Simulation summary

When TiWO5 in Pmn21 (+0.8% biaxial strain in the (001) plane) is calculated with PBE, the largest O–ligand distance in the first coordination shell is 2.018 Å and the strain perpendicular to the (001) plane is -0.644 %.
We ran PBEsol on PdP2 in C2/c (+1.5% biaxial strain in the (001) plane) and found that its cell volume per atom is 16.6 Å³/atom.
When PtNiGe in I-4m2 is calculated with r2SCAN+rVV10 (remark: doubtful: it includes the strain energy of another functional's geometry), the ΔE$_{f}$ is -0.31 eV/atom.
When monoclinic CuCdS$_{2}$ in C2/m is calculated with WC, the ΔE$_{f}$ is -0.31 eV/atom.
We ran PBEsol on cubic strontium nickel tungstate and found that its cell volume per atom is 12.1 Å³/atom. Experiment gives Sr2NiWO6 (I4/m) a volume of 12.22 Å³/atom (diffraction).
When monoclinic InGaO$_{3}$ in Cm (+1.6% uniaxial strain along [001]) is calculated with r²SCAN, the electron effective mass is 0.21 mₑ.
When RbLaS₂ in R3̄m (biaxial ε∥ = -1%, (0001) plane) is calculated with WC, the energy difference ΔE with respect to the unstrained lattice is 1.926 meV per atom and the average in-plane stress (tensile positive) is -0.879 GPa.
When monoclinic PbGeO$_{2}$ in Cm (at 0.5 GPa) is calculated with LDA (remark: doubtful), the reciprocal of the direction-averaged inverse hole effective mass is 2.659 mₑ.
When trigonal ordered In$_{0.5}$Al$_{0.5}$P in P3m1 is calculated with PBEsol, the ΔE$_{f}$ is -0.36 eV/atom.
We ran PBEsol on half-Heusler TaFeSb in F-43m (-1% biaxial strain in the (001) plane) and found that its lowest ω$_{opt}$(Γ) (< 0 if imaginary) is 179.7 cm⁻¹, its mean electronic dielectric constant ε$_{∞}$ is 20.82 and its n$_{∞}$ (orientational average) is 4.563.
When huntite-type YFe3B4O12 in R32 is calculated with PBE+U, the cell volume per atom is 10.2 Å³/atom.
When hexagonal ScTaInC in P6$_{3}$mc (+1.6% biaxial strain in the (0001) plane) is calculated with PBE, the calculated bandgap energy is 0.00 eV.
When tetragonal WCo$_{7}$ in P4/mmm is calculated with SevenNet-l3i5 (machine-learned potential), the cell volume per atom is 11.4 Å³/atom.
We ran TPSS on defect stannite zinc indium selenide in I$\bar{4}$2m (remark: doubtful: it includes the strain energy of another functional's geometry) and found that its ΔE$_{f}$ is -0.59 eV/atom.
When a two-dimensional crystal of WSSe (+4% uniaxial strain along a shortest lattice vector) is calculated with GFN1-xTB (tight binding), the electron effective mass is 0.41 mₑ.
When monoclinic PtNi$_{3}$Si$_{4}$ in P2$_{1}$ (+1.5% uniaxial strain along [001]) is calculated with PBE, the largest Si–ligand distance in the first coordination shell is 2.843 Å and the mean ε$_{trans}$ is -0.573 %.
We ran PBE on rhombohedral TaV$_{2}$MoSe$_{6}$ in R3 (+2.25% biaxial strain in the (0001) plane) (remark: doubtful) and found that its cell volume per atom is 20.8 Å³/atom.
We ran PBE on monoclinic ZnSnAl$_{4}$O$_{8}$ in C2/m and found that its calculated minimum direct band gap is 1.483 eV.
We ran LDA on Sn3Si3N8 in Pm (remark: doubtful) and found that its reciprocal of the direction-averaged inverse hole effective mass is 2.154 mₑ.
When trigonal Sc$_{2}$AlB$_{3}$N$_{6}$ in P3m1 (on the lattice of Ga2AlB3N6) is calculated with LDA, the N(E) within ~0.4 eV of E$_{F}$ is 0.335 states/eV per atom.
When 1T-platinum disulphide (on the lattice of PtSe2) is calculated with rev-vdW-DF2 (remark: without LO-TO splitting), the highest phonon wavenumber at q = 0 (without LO–TO splitting) is 299 cm⁻¹. In experiments on PtS2 (P-3m1), the highest zone-centre phonon is 343 cm⁻¹ (film, Raman).
We ran HSE06 on NaCl-type lithium bromide and found that its calculated bandgap energy is 5.99 eV. When it is measured, the band gap is 7.6 eV (rock salt, mostly low-temperature values).
We ran PBEsol on Ba4As3 in I-43d and found that its cell volume per atom is 34.3 Å³/atom.
We ran r²SCAN on cubic VNiSi in F$\bar{4}$3m and found that its net magnetic moment μ is 0.33 Bohr magnetons per atom.